Calculations on Zr8TaW (P-1) with PET-OMat-S (machine-learned potential) yield a cell volume per atom of 21.9 A^3/atom.

In experiments on unstrained CaMoO4 (I41/a), the highest zone-centre phonon is 879 cm⁻¹ (spontaneous Raman). With MACE-MPA-0 (machine-learned potential), we obtain for scheelite-type calcium molybdenum oxide (I4<sub>1</sub>/a, No. 88) (+1% (110) biaxial strain) (remark: without LO-TO splitting) an ω<sub>max</sub>(Γ) of 836 cm-1.

Calculations on PSb<sub>3</sub>Ti<sub>4</sub> (Cmmm, No. 65) with DFT-HSE06 yield a theoretical band gap of 0.00 eV.

With DFT-PBEsol, we obtain for BaIn<sub>3</sub>Mg (I-4m2, No. 119) a lowest optical phonon frequency at Γ (imaginary shown as negative) of 46.56 cm-1.